DFT results

Within GGA-PBEsol, Hf3Pt (#194) (under an applied pressure of 5 GPa) is found to have an average volume per atom of 18.7 Å³/atom.
Within GGA-PBE, calcium disilicide (#164) (in the BaSi2 lattice) is found to have a mean distance to the closest neighbouring atom of 2.756 Å and a Ca-site bond length averaged over the 6 nearest neighbours of 3.240 Å.
PbHg3SeTe3 (#123) was studied in PET-OMAD-S (machine-learned potential), where its average volume per atom equals 27.6 Å³/atom.
InGa3N4 (#156) (ε_[0001] = -1%, uniaxial) was studied in GGA-PBEsol, where its calculated lowest direct band-gap energy E_dir equals 0.761 eV. Experiment gives In0.25Ga0.75N (alloy, wurtzite, P63mc) a band gap of 2.71 eV (film, spectroscopic ellipsometry).
Au2AlSn (#187) (ε_[0001] = -1.5%, uniaxial) was studied in PET-OMat-S (machine-learned potential), where its average volume per atom equals 21.3 Å³/atom.
CdGeSb2Te5 (#156) (+1% equibiaxial strain in (0001)) was studied in DFT-LDA, where its calculated lowest direct band-gap energy E_dir equals 0.317 eV.
Within BLYP, GaBSb2 (P-4m2) (at 4 GPa) is found to have a calculated VBM–CBM gap of 0.00 eV.
Within GGA-PBEsol, LiO4I (#88) (remark: doubtful) is found to have a directionally averaged hole effective mass (harmonic mean) of 3.364 m_e.